DFT results

Task: estimate the G0W0 with spin-orbit coupling result for Hg2BeTe3 [#36].
Answer: calculated Eg 1.10 eV

Task: estimate the HSE06 result for BiSnSe2I [#62].
Answer: calculated Eg 1.40 eV

Q: What does r²SCAN give for Nd5Ge3C [P63/mcm] (remark: 4f levels left out)?
A: The calculated Eg is 0.00 eV.

Task: estimate the HSE06 result for Rb4SnCl6 [R-3c].
Answer: calculated Eg 4.53 eV

Experiment gives LiZnN (F-43m) a band gap of 1.98 eV (photoacoustic spectroscopy).
Task: estimate the r²SCANh result for Nowotny–Juza LiZnN.
Answer: calculated Eg 1.78 eV

Q: What does r²SCAN+rVV10 give for Sm2Te5 [#63] (remark: 4f levels left out)?
A: The calculated Eg is 0.00 eV.

Task: estimate the HSE06 result for RhSn11O24 [Pmmm].
Answer: calculated Eg 1.98 eV

Task: estimate the rev-vdW-DF2 result for Be3As2 [#206] (spin-unpolarized).
Answer: calculated Eg 0.76 eV